Simulation summary

* α-GeSe (Pnma), -1.5% uniaxial strain along [001]: rSCAN computed band gap 0.99 eV; vs measured: unstrained GeSe (Pnma): band gap = 1.2 eV (optical)
* alpha-gallium(III) nitride, (0001)-plane biaxial strain: -1.5%: Stillinger-Weber (force field) E_strain 6.690 meV/atom, ⟨σ∥⟩ (tension positive) -6.317 GPa
* Co2Mo (Fd-3m), (001)-plane biaxial strain: -2.4%: rev-vdW-DF2 magnetization M 0.28 μ_B/atom
* BiSbTe3 (R3m), at 6 GPa: r²SCAN (remark: doubtful: the k-mesh, or the interpolation on it, may be too coarse) DOS within ~0.2 eV of EF 0.333 states/eV per atom
* Ge2STe (Pm), +1.6% biaxial strain in the (100) plane, other dimensions held: PET-OMat-S (machine-learned potential) E_strain 2.018 meV/atom, ⟨σ∥⟩ (tension positive) 0.669 GPa
* ZnTe (zinc telluride) (F-43m), +3% uniaxial strain parallel to [110]: GGA-PBE (remark: doubtful) static k value 12.5; vs measured: unstrained ZnTe (F-43m): static permittivity = 10.1 (300 K)
* Ti5Si3C (P63/mcm), (0001)-plane biaxial strain: +1.5%: CHGNet 0.3.0 (machine-learned potential) E_strain 4.539 meV/atom, ⟨σ∥⟩ (tension positive) 3.322 GPa
* CuPt-ordered InGaSb2 (R3m), at 4 GPa: r²SCAN lowest optical phonon frequency at Γ (imaginary shown as negative) 30.98 cm^-1
* NiCoW2 (Fm-3m), under an applied pressure of 6 GPa: GGA-PBEsol (remark: doubtful) cell length a 5.886 Å, ρ 15.80 g/cm3, average nearest-neighbor distance 2.549 Å
* TiNiGe2 (Pmn21): GGA-PBEsol volume per atom 14.3 A^3/atom
* GaSb3Se3Te3 (P3m1): PBE+D3(BJ) ρ 6.047 g/cm3, average nearest-neighbor distance 2.796 Å, cell length a 4.154 Å, c 19.38 Å, mean distance between the gallium site and the 6 closest atoms 3.123 Å
* AlInN2 (P3m1), +1% uniaxial strain parallel to [0001]: GGA-PBEsol mean lateral strain ε_lat -0.249 %